According to HISS, PdTe5 (space group #10) (remark: without LO-TO splitting) has a maximum zone-center phonon frequency (no LO-TO splitting) of 194 cm-1.
According to EAM (force field), TiTa2Al4 (space group I4/mmm) (remark: without LO-TO splitting) has a maximum zone-center phonon frequency (no LO-TO splitting) of 318 cm-1.
According to DFT-r2SCAN, Cr3Si-type Nb3Rh (remark: without LO-TO splitting) has a maximum zone-center phonon frequency (no LO-TO splitting) of 302 cm-1.
At the MACE-MPA-0 (machine-learned potential) level, AlCoF6 (space group #148) (remark: without LO-TO splitting) shows a maximum zone-center phonon frequency (no LO-TO splitting) of 595 cm-1.
According to HSEsol, TaAs (space group P-62m) (remark: without LO-TO splitting) has a maximum zone-center phonon frequency (no LO-TO splitting) of 293 cm-1. Experiment gives TaAs (non-centrosymmetric body-centred tetragonal, I41md) a highest zone-centre phonon of 260.9 cm⁻¹ (single crystal, 300 K, polarized Raman scattering).
At the DFT-PBEsol level, Sn4Ge7Si (space group P3m1) (remark: without LO-TO splitting) shows a maximum zone-center phonon frequency (no LO-TO splitting) of 351 cm-1.
According to DFT-r2SCAN, Ba2O4Pt (space group #55) (remark: without LO-TO splitting) has a maximum zone-center phonon frequency (no LO-TO splitting) of 567 cm-1.
According to DFT-r2SCAN, Ag2CuPt3 (space group #164) (+2% uniaxial strain along [11-20]) (remark: without LO-TO splitting) has a maximum zone-center phonon frequency (no LO-TO splitting) of 237 cm-1.
At the DFT-HSE06 level, IrPt3Rh4 (space group R-3m) (at 4.5 GPa) (remark: without LO-TO splitting) shows a maximum zone-center phonon frequency (no LO-TO splitting) of 248 cm-1.
At the DFT-PBEsol level, PdTa (space group #129) (+1.6% uniaxial strain along [100], other dimensions held) (remark: without LO-TO splitting) shows a maximum zone-center phonon frequency (no LO-TO splitting) of 190 cm-1.
According to DFT-r2SCAN, C2F2O6Rb5Tl (space group #6) (remark: without LO-TO splitting) has a maximum zone-center phonon frequency (no LO-TO splitting) of 1435 cm-1.
According to DFT-r2SCAN, HfVSi2O7 (space group C2) (at 1.5 GPa) (remark: without LO-TO splitting) has a maximum zone-center phonon frequency (no LO-TO splitting) of 1200 cm-1.
According to DFT-PBEsol, Hg3ZnS4 (space group R3m) (remark: without LO-TO splitting) has a maximum zone-center phonon frequency (no LO-TO splitting) of 317 cm-1.
At the CHGNet 0.3.0 (machine-learned potential) level, L12 Pt3V (-3% uniaxial strain along [001]) (remark: without LO-TO splitting) shows a maximum zone-center phonon frequency (no LO-TO splitting) of 142 cm-1.
At the DFT-PBEsol level, SrBaNI (space group P63mc) (remark: without LO-TO splitting) shows a maximum zone-center phonon frequency (no LO-TO splitting) of 402 cm-1.
According to PET-OMAD-S (machine-learned potential), Ba6SSe3Te2 (space group #12) (remark: without LO-TO splitting) has a maximum zone-center phonon frequency (no LO-TO splitting) of 159 cm-1.
According to PET-OMat-S (machine-learned potential), MgZrPdAl (space group F-43m) (remark: without LO-TO splitting) has a maximum zone-center phonon frequency (no LO-TO splitting) of 290 cm-1.
At the BEEF-vdW level, At2Cl2Cs2Pb (space group #139) (at 3 GPa) (remark: without LO-TO splitting) shows a maximum zone-center phonon frequency (no LO-TO splitting) of 179 cm-1.
According to DFT-PBEsol, AgF6GeTl (space group #149) (-4.5% biaxial strain in the (0001) plane, other dimensions held) (remark: without LO-TO splitting) has a maximum zone-center phonon frequency (no LO-TO splitting) of 584 cm-1.
According to DFT-HSE06, GeNb2O8Sr (space group #12) (-2% biaxial strain in the (001) plane) (remark: without LO-TO splitting) has a maximum zone-center phonon frequency (no LO-TO splitting) of 945 cm-1.
According to SevenNet-l3i5 (machine-learned potential), Bi2CsMg4Sb (space group #123) (remark: without LO-TO splitting) has a maximum zone-center phonon frequency (no LO-TO splitting) of 208 cm-1.
At the vdW-DF-C09 level, Cu3Au-type Pt3Sn (+1% biaxial strain in the (111) plane, other dimensions held) (remark: without LO-TO splitting) shows a maximum zone-center phonon frequency (no LO-TO splitting) of 175 cm-1.
At the DFT-PBEsol level, In3Na (space group #139) (remark: without LO-TO splitting) shows a maximum zone-center phonon frequency (no LO-TO splitting) of 171 cm-1.
At the DFT-r2SCAN level, BeCd4MgSe5Te (space group #8) (remark: without LO-TO splitting) shows a maximum zone-center phonon frequency (no LO-TO splitting) of 466 cm-1.